Task: estimate the r2SCANh result for ilmenite AgSbO3 [R-3].
Answer: heat of formation -1.14 eV atom⁻¹

Q: What does r2SCAN+rVV10 give for Cl1 Cu1 Te2 [Pcca, #54]?
A: The atomic volume is 26.6 A^3/atom.
Measurements on Cl1 Cu1 Te2 (P21/c) find a volume of 27.39 Å³/atom (diffraction).

Task: estimate the r2SCAN result for Pb1 Rh2 Sm2 [P4/mbm, #127].
Answer: D_calc 10.65 g/cc and DOS(EF) 0.634 per eV per atom

Task: estimate the r2SCAN+U result for F4 Mn3 O1 [C2/c, #15].
Answer: site magnetic moment (max.) 4.16 μ_B, magnetisation μ0M 0.00 T and energy by which FM order is favored over the best competing order -44 meV per magnetic atom

Task: estimate the PBE result for P1 V1 Zr1 [Pnma, #62].
Answer: atomic volume 15.3 A^3/atom
Measurements on P1 V1 Zr1 (Pnma) find a volume of 15.39 Å³/atom (diffraction).

Task: estimate the r2SCAN+U result for F6 Mn1 Rb1 [P-1, #2].
Answer: atomic volume 14.8 A^3/atom

Q: What does r2SCAN give for KPt3In4 [P4/mmm]?
A: The atomic volume is 22.9 A^3/atom.

Q: What does an independent-particle absorption spectrum (r2SCAN+D4, shifted to HSE06's gap) give for LuSBr [Pmmn] (gap: HSE06, wavelength: 589, thickness: 500)?
A: The Abbe number (νd) is 19.9.

Task: estimate the PBEsol+DMFT at 1200 K result for Mg6RuO8 [Fm-3m] (double counting: following, kelvin: 1200).
Answer: magnetic-ion contribution to the states at the poorer edge of the DMFT gap (0 if there is no gap or a wide band sets it) 69 %

Q: What does r2SCAN+U+rVV10 give for Cl5 Mn1 Tl2 [P4/mmm, #123]?
A: The net magnetic moment μ is 0.00 μB per atom.

Q: What does r2SCAN+U give for Cl4 Mn1 Na1 [Fdd2, #43]?
A: The net magnetic moment μ is 0.67 μB per atom.

Q: What does r2SCAN+rVV10 give for H2 O2 Sr1 [P-3m1, #164]?
A: The heat of formation is -1.99 eV atom⁻¹.
In experiments on H2 O2 Sr1 (Pnma), the formation enthalpy is -959.4 kJ/mol (298 K).

Task: estimate the r2SCAN result for O6 Th1 V2 [Cmmm, #65] (remark: the magnetic order is undecided).
Answer: site magnetic moment (max.) 0.81 μ_B, magnetisation μ0M 0.21 T, unsigned degree of spin polarisation at EF 100 % and energy by which FM order is favored over the best competing order 0.0 meV per magnetic atom

Task: estimate the r2SCAN result for As2 Rb1 Si2 [C2/m, #12].
Answer: D_calc 3.74 g/cc and cohesive energy of the solid 3.52 eV atom⁻¹

Q: What does HSE06 give for Ba1 C1 O3 [I4_1, #80]?
A: The heat of formation is -2.21 eV atom⁻¹.
In experiments on Ba1 C1 O3 (Pnma), the formation enthalpy is -1218.8 kJ/mol, or -2.5264 eV/atom (298 K).

Q: What does r2SCAN+rVV10 give for Cl5 Cs1 Tc1 [C2/m, #12]?
A: The D_calc is 3.57 g/cc, the signed distance to the hull of all other phases (positive above) is 94 meV per atom and the cohesive energy of the solid is 3.43 eV atom⁻¹.